Calculated properties

Compound	Symmetry	Case	Method	Remark	Result	measured
hexagonal HfMo6P4	P-6m2	at a pressure of 6 GPa	hybrid DFT (HSE06)	-	volume 14.2 Å³ per atom	-
MgCoNi3O8	R-3m	+1.5% biaxial strain in the (11-20) plane	HISS	doubtful: the cells may differ in a second way, such as a distortion that only some of them made, so their differences needn't come from the stated change	density of states within about 0.4 eV of the Fermi level 0.320 states/eV per atom; energy relative to the unstrained cell -0.877 meV/atom; mean in-plane stress, positive in tension 3.060 GPa	-
rhombohedral C6H18Cr2N12	R-3	at a pressure of 2 GPa	hybrid DFT (HSE06)	-	theoretical band gap 4.52 eV	-
orthorhombic LaSm5IrSe2	Amm2	-	DFT (PBEsol)	-	volume 25.8 Å³ per atom	-
monoclinic Pb2Se3	C2/c	lattice parameters set to Pb2Te3 values	M06-SX	-	theoretical smallest direct gap 1.397 eV	-
tetragonal Mn3FePdNi3	P4mm	-	hybrid DFT (HSE06)	-	theoretical band gap 0.00 eV	-
LiCu3	Pm-3m	-	hybrid DFT (HSE06)	-	formation energy -0.02 eV per atom	-
HfPd2Al	P63/mmc	-	DFT (r2SCAN)	-	volume 16.8 Å³ per atom	-
hexagonal CoPtNi6	P-6m2	-	DFT (r2SCAN)	-	lattice constant a 5.035 Å; lattice constant c 4.108 Å; density 11.16 g/cm³; mean distance to the nearest neighbour 2.488 Å	-
cubic Sr2AlNbO6 (strontium aluminum niobate)	Fm-3m	-	HISS	-	theoretical smallest direct gap 5.436 eV	-
orthorhombic RuP4 (ruthenium tetraphosphide)	C222_1	-	DFT (PBEsol)	-	transverse speed of sound in a polycrystal 4.761 km/s; elastic Debye temperature 632.8 K	-
tetragonal LiCaBN2	I-4m2	-	hybrid DFT (HSE06)	-	density 1.767 g/cm³; mean distance to the nearest neighbour 1.725 Å; lattice constant a 4.244 Å; lattice constant c 8.956 Å; mean distance from the Ca site to its 4 nearest neighbours 2.306 Å	-
C6H4BrNO	P21	at 8 GPa	rVV10	-	electron effective mass 2.84 electron masses	-
trigonal ScTa6Nb2	P-3m1	under uniaxial strain of +2% in the [11-20] direction	DFT (r2SCAN)	-	lattice constant a 4.690 Å; lattice constant c 8.693 Å; density 13.01 g/cm³; mean distance to the nearest neighbour 2.795 Å; shortest distance from Nb to its first shell of neighbours 2.737 Å; longest distance from Nb to its first shell of neighbours 2.943 Å	-
PtNO2F6	Cmmm	at 8 GPa	DFT (LDA)	-	magnetic moment 0.00 μB per atom	-
hexagonal U3RuRh2Sn3	P-6	(0001)-plane biaxial strain: +1%	optB88-vdW	-	density of states within about 0.2 eV of the Fermi level 1.609 states/eV per atom; spin polarisation near the Fermi level 84.58 %; largest spin moment on one atom 1.879 μB	-
tetragonal Co6LiZnGa4	I4/mmm	-	DFT (r2SCAN)	-	volume 11.3 Å³ per atom	-
rhombohedral Nb2V3Mo	R-3m	(0001)-plane biaxial strain: -2%	DFT (PBEsol)	-	volume 15.0 Å³ per atom	-
monoclinic Sr2SiTeSe3	P2_1/m	-	DFT (r2SCAN)	-	mean distance from the Sr site to its 11 nearest neighbours 3.514 Å	-
YPd2Sn2	I4/mmm	-	PET-OMat-S (machine-learned potential)	-	volume 22.4 Å³ per atom	-
Fe5Ga7	I4mm	-	MACE-MPA-0 (machine-learned potential)	-	bulk modulus 95 GPa	-
orthorhombic Li3AuI4	Amm2	-	DFT (PBEsol)	-	hole mass (harmonic mean over directions) 0.626 m_e; shear modulus (Hill average) 5.17 GPa; Young's modulus (Hill average) 14.25 GPa; Poisson's ratio (Hill average) 0.378; longitudinal speed of sound in a polycrystal 2.359 km/s	-
tetragonal Ti5Co3	P4/mmm	at a pressure of 3 GPa	DFT (LDA)	doubtful: the result may owe much to the strain of another method's geometry	spin polarisation near the Fermi level -0.06 %; largest spin moment on one atom 0.240 μB	-
TaB	Pnma	-	hybrid DFT (HSE06)	-	bulk modulus 307 GPa	TaB (Cmcm): bulk modulus = 302 GPa (compression measurement)
tetragonal CrCo5Cu2	I4/mmm	-	DFT (PBEsol)	doubtful	volume 10.6 Å³ per atom	-
orthorhombic Cr2OTeBr2	Pmmn	at a pressure of 1 GPa	mBEEF	-	magnetic moment 1.06 μB per atom	-
monoclinic Ni4In2SnSb	Pm	-	DFT (r2SCAN)	-	density 9.099 g/cm³; mean distance to the nearest neighbour 2.574 Å; lattice constant a 5.369 Å; lattice constant b 3.972 Å; lattice constant c 6.032 Å; β of the conventional cell 90.43 °	-
tetragonal YbCoIn5	P4/mmm	-	hybrid DFT (HSE06)	4f levels left out	theoretical band gap 0.00 eV	band gap = 0 eV (a metal, no gap)
tetragonal MnFe2Ni	P4/mmm	-	DFT (LDA)	doubtful	volume 10.0 Å³ per atom	-
rhombohedral In7P4As3	R3m	R3m site ordering, fraction of unlike pairs = 29%	SevenNet-l3i5 (machine-learned potential)	-	lowest optical phonon at the zone centre (negative if imaginary) 27.89 cm⁻¹	-
monoclinic Rb2PbCl4	C2/m	-	DFT (r2SCAN)	-	formation energy -1.86 eV per atom	-
tetragonal CO2 (carbon dioxide)	P4_2/mnm	at a pressure of 4 GPa	DFT (LDA)	doubtful: the pseudopotential, basis or grid may have caused an error	theoretical smallest direct gap 7.131 eV	-